GGA-PBE run on Pt4SiGe3 (space group Pm), using the Ni4SiGe3 cell parameters finished: calculated band gap = 0.0 eV
SevenNet-0 (machine-learned potential) run on InAlO3 (space group R3c), ε_biax = +2.25% in the (0001) plane, all other strains zero finished: energy relative to the unstrained cell = 14.73 meV/atom, mean in-plane stress, positive in tension = 9.444 GPa
HSE06@PBE run on SrSe (space group Fm-3m) finished: calculated smallest direct gap = 3.655 eV [experiment: smallest direct gap = 4.47 eV (NaCl structure, 2 K, at X)]
SevenNet-l3i5 (machine-learned potential) run on Al2SiO5 (space group Cmcm) finished: energy relative to the Pnma structure = 103.6 meV/atom
PET-OMAD-S (machine-learned potential) run on Sn4SeTe3 (space group C2/m) finished: volume = 30 Å³/atom
rev-vdW-DF2 run on WReTe4 (space group P-6m2) finished: volume = 26 Å³/atom
SCAN run on AlNbC2 (space group P3m1), on the lattice of AlVC2 finished: density of states within about 0.4 eV of the Fermi level = 0.159 states/eV per atom
GGA-PBEsol run on Zr2Nb2WRe (space group C2/m) finished: lowest optical phonon at the zone centre (negative if imaginary) = 123.5 cm⁻¹
GGA-PBEsol run on Ta2W2CN3 (space group Cm), using the Ta2Nb2CN3 cell parameters finished: mean distance to the nearest neighbour = 1.974 Å, mean distance from the W site to its 4 nearest neighbours = 2.052 Å
PET-MAD-S 1.6+D3(BJ) (machine-learned potential) run on CuAu-ordered GaAlN2, uniaxial [001] strain of -3% finished: energy relative to the unstrained cell = 5.175 meV/atom, uniaxial stress, positive in tension = -5.010 GPa
MACE-MPA-0 (machine-learned potential) run on InAlP2 (space group P3m1) finished: shear modulus (Hill average) = 35.30 GPa, Young's modulus (Hill average) = 92.08 GPa, elastic constant C11 = 129.6 GPa, elastic constant C12 = 62.67 GPa, elastic constant C13 = 44.16 GPa, elastic constant C33 = 144.6 GPa
GGA-PBEsol run on α-LiGaO2, uniaxial [11-20] strain of +2.4% (remark: doubtful) finished: hole mass (harmonic mean over directions) = 1.606 m_e
PBE+U run on O3-NaCoO2 (space group R-3m) finished: volume = 10 Å³/atom
r²SCAN run on ZrCuSiAs-type LaMnAsO (space group P4/nmm), at a pressure of 4 GPa finished: hole mass (harmonic mean over directions) = 0.467 m_e, largest spin moment on one atom = 3.815 μB [experiment: LaMnAsO (tetragonal, P4/nmm) at ambient pressure: ordered moment = 3.34 μB (powder, for Mn, 2 K, neutron diffraction)]
HSE03 run on K2CuAsCl6 (space group Fm-3m) finished: calculated band gap = 1.2 eV
PET-OMat-S (machine-learned potential) run on Al2PSb (space group R-3m) finished: lowest optical phonon at the zone centre (negative if imaginary) = 99.82 cm⁻¹
r²SCAN run on PbGe3Se4 (space group Pm) (remark: doubtful) finished: electron effective mass = 0.52 m_e
GGA-PBEsol run on Ta3Pb (space group Pm-3n) finished: bulk modulus = 185 GPa
MACE-MPA-0 (machine-learned potential) run on TaAl5 (space group P6322) finished: volume = 16 Å³/atom
GLLB-SC run on cubic diamond (C), uniaxial [001] strain of -2% finished: calculated band gap = 4.6 eV [experiment: unstrained C (diamond, Fd-3m): band gap = 5.6 eV (0 K)]
DFT-LDA run on Mo2SSe3 (space group P3m1), uniaxial [0001] strain of +3.6% finished: volume = 20 Å³/atom
HSE06@PBE run on BeCl2 (space group P-3m1) finished: calculated band gap = 7.2 eV
GGA-PBEsol run on InGa2Al3P6 (space group Cm), uniaxial [001] strain of -0.8% finished: volume = 21 Å³/atom
GGA-PBE run on WVO4 (space group Cmmm) finished: volume = 11 Å³/atom
rev-vdW-DF2 run on Si3C2Ge (space group P3m1) finished: volume = 14 Å³/atom
GGA-PBEsol run on In4Ga2Se5S, free-standing 2D crystal (remark: doubtful) finished: ionization potential = 6.0 eV
GGA-PBEsol run on SnCSi2O8 (space group Cmmm) (remark: doubtful: it includes the strain energy of another functional's geometry) finished: formation energy = -1.5 eV/atom
GGA-PBEsol run on InI, free-standing 2D crystal, strained -1.6% along both in-plane axes finished: electron affinity = 2.7 eV
r²SCAN run on Ru2CoNiAl4 (space group Cmmm), -3% biaxial strain in the (001) plane finished: longest distance from Al to its first shell of neighbours = 3.028 Å, strain normal to the (001) plane = 2.820 %
GGA-PBE run on GeSiC2 (space group P3m1) finished: density = 4.571 g/cm³, mean distance to the nearest neighbour = 1.924 Å, lattice constant a = 3.172 Å, lattice constant c = 10.40 Å, mean distance from the Ge site to its 4 nearest neighbours = 1.969 Å
RPBE run on Na2KVF6 (space group Fm-3m) (remark: doubtful: it includes the strain energy of another functional's geometry) finished: formation energy = -2.6 eV/atom
r²SCAN run on Ca5ZnO6 (space group P-6m2), +3% biaxial strain parallel to (0001) finished: strain normal to the (0001) plane = -1.497 %